{"formula": "YTiSi2O7", "sg": "C2", "case": "O-site H (H_O) (site 2 of 4), x_H = 4.76%", "xc": "GW (G₀W₀@r2SCAN)", "calculated largest gap near EF [eV]": 3.563, "calculated HOMO-LUMO energy gap ΔEHL [eV]": 1.913}
{"formula": "Nb3ReSe8", "sg": "Cm", "xc": "HSEsol", "calculated VBM–CBM gap [eV]": 0.0}
{"formula": "Zr3RuO", "sg": "Cmcm", "case": "(110) slab, film thickness 12.6 Å", "xc": "vdW-DF", "N(E) within ~0.2 eV of EF [states/eV per atom]": 0.779}
{"formula": "Mg2Cd2S3Se", "sg": "P3m1", "xc": "DFT (LDA)", "calculated largest gap near EF [eV]": 1.407, "calculated HOMO-LUMO energy gap ΔEHL [eV]": 1.407}
{"formula": "zinc-blende InP", "sg": "F-43m", "xc": "GW (G₀W₀@r2SCAN)", "calculated largest gap near EF [eV]": 1.135, "calculated HOMO-LUMO energy gap ΔEHL [eV]": 1.135, "observed": "band gap 1.42 eV (zincblende)"}
{"formula": "FePtPd6Ni8", "sg": "Cmmm", "xc": "DFT-r2SCAN", "magnetic moment per atom [μB per atom]": 0.8}
{"formula": "V4Rh4Co", "sg": "I4/mmm", "case": "Rh-site Cu (Cu_Rh), 1/12 substitution", "xc": "DFT-r2SCAN", "substitution energy [eV]": 1.0}
{"formula": "Y3GeTe2", "sg": "Immm", "case": "(100) slab, film thickness 6.3 Å", "xc": "DFT-r2SCAN", "N(E) within ~0.2 eV of EF [states/eV per atom]": 0.664}
{"formula": "Mg7Pd2Ag", "sg": "P3m1", "xc": "DFT-PBEsol", "lowest q = 0 optical phonon frequency ν_opt (minus sign if imaginary) [1/cm]": 53.78}
{"formula": "Au4Al", "sg": "Cmmm", "case": "(010) slab, film thickness 4.9 Å", "xc": "DFT-HSE06", "calculated VBM–CBM gap [eV]": 0.0, "observed": "bulk Au4Al (cubic): band gap 0 eV (metallic, no gap)"}
{"formula": "SrSnSeTe", "sg": "Pmm2", "xc": "DFT-r2SCAN", "cell length a [Å]": 4.470, "unit-cell edge length b [Å]": 6.323, "c-axis lattice parameter [Å]": 4.767}
{"formula": "Ga6Al2NP7", "sg": "Cm", "case": "neutral Al monovacancy (V_Al) (site 2 of 2), supercell size: 48 atoms", "xc": "DFT-r2SCAN", "mean outward NN displacement Δr around the defect [Å]": -0.133, "largest displacement magnitude among host-lattice atoms [Å]": 0.198}
{"formula": "Ru3Ir2NiAl2", "sg": "P4/mmm", "case": "(110) slab, film thickness 3.9 Å", "xc": "DFT-r2SCAN", "N(E) within ~0.2 eV of EF [states/eV per atom]": 1.560}
{"formula": "CsTl2NbTe4", "sg": "I-42m", "case": "(001) surface, 9.0 Å film", "xc": "SevenNet-l3i5 (machine-learned potential)", "γ_surf [J/m²]": 0.0}
{"formula": "La2O3", "sg": "R-3c", "case": "(0001) surface, 7.7 Å film", "xc": "PBEsol+D3(BJ)", "remark": "doubtful: the pseudopotential, basis or grid may have caused an error", "calculated VBM–CBM gap [eV]": 3.1, "observed": "bulk La2O3 (hexagonal, P-3m1): band gap 5.8 eV"}
{"formula": "Hf3Zr3GaBi2", "sg": "P-62m", "case": "neutral Zr monovacancy (V_Zr), 27-atom supercell, elemental reference states", "xc": "DFT-PBEsol", "formation energy [eV]": 2.7}
{"formula": "HfMo11Ge4", "sg": "Immm", "case": "near pair", "xc": "DFT-r2SCAN", "shortest Hf···Hf pair distance d_min [Å]": 2.581}
{"formula": "SrPt3P", "sg": "C2/m", "case": "Pt-site Al (Al_Pt) (12-fold site), 1/18 substitution", "xc": "SevenNet-0 (machine-learned potential)", "substitution energy [eV]": -0.9}
{"formula": "ordered Ta2W2.5Mo0.5", "sg": "P4/mmm", "case": "Ta-site Hf (Hf_Ta) (site 1 of 2), 1/16 substitution", "xc": "DFT-PBEsol", "N(E) within ~0.4 eV of EF [states/eV per atom]": 0.613}
{"formula": "In5Sn2", "sg": "C2/m", "case": "neutral interstitial H (H_i), supercell size: 28 atoms", "xc": "DFT-r2SCAN", "N(E) within ~0.4 eV of EF [states/eV per atom]": 0.445}
{"formula": "Nb3Mo5", "sg": "Im-3m", "xc": "DFT-PBEsol", "N(E) within ~0.4 eV of EF [states/eV per atom]": 0.554}
{"formula": "BaZnAl3", "case": "(100)-oriented slab, with a thickness of about 13 Å", "xc": "DFT-r2SCAN", "remark": "doubtful", "N(E) within ~0.2 eV of EF [states/eV per atom]": 0.425}
{"formula": "SrRhGa", "sg": "P4/nmm", "case": "(100) slab, film thickness 17.4 Å", "xc": "DFT-HSE06", "N(E) within ~0.2 eV of EF [states/eV per atom]": 0.383}
{"formula": "CsInBr3", "sg": "P-1", "case": "(010) slab, film thickness 22.5 Å", "xc": "DFT-HSE06", "conduction band minimum below the vacuum level [eV]": 2.7}